First-principles data

| formula | symmetry | system | functional | calculated electronic band gap [eV] | lab value |
|---|---|---|---|---|---|
| m-zirconium(IV) oxide | - | - | SCAN+rVV10 | 4.12 | band gap = 5.3 eV |
| ZrPtPdZn | #119 | - | BLYP | 0.00 | - |
| Ba₂ZrTaO₆ | #225 | - | LDA | 0.00 | - |
| TiMo2TaSi4 | Pmm2 | +1.5% uniaxial strain along [010] | HSE06 | 0.00 | - |
| InAl₂PBi₂ | #156 | constrained to the InAl₂PSb₂ lattice | WC | 0.00 | - |
| ordered Hf₀.₅Ti₀.₅Te₂ | #119 | - | HSE06 | 0.00 | - |
| Ba₃InO | #221 | - | rev-vdW-DF2 | 0.00 | - |
| TiIrCo2 | P4/mmm | - | PBEsol | 0.00 | - |
| SiSe2 | Ibam | at 6 GPa | rVV10 | 0.76 | SiSe2 (phase not stated) at ambient pressure: band gap = 2.4 eV |
| Ge₂Sn₄Se₅Te | #156 | -1% (11-20) biaxial strain | PBEsol | 0.00 | - |
| wurtzite SiGe | P63mc | at 3 GPa | ωB97X | 5.19 | Si0.5Ge0.5 (alloy, amorphous): optical gap = 1.45 eV (film, hydrogenated a-Si,Ge:H, about 50 at.% Ge, glow discharge, Tauc plot) |
| Sb₄O₂S₂TeSe | #8 | under uniaxial strain of +2% in the [010] direction | GW (G₀W₀@r²SCAN) | 1.41 | - |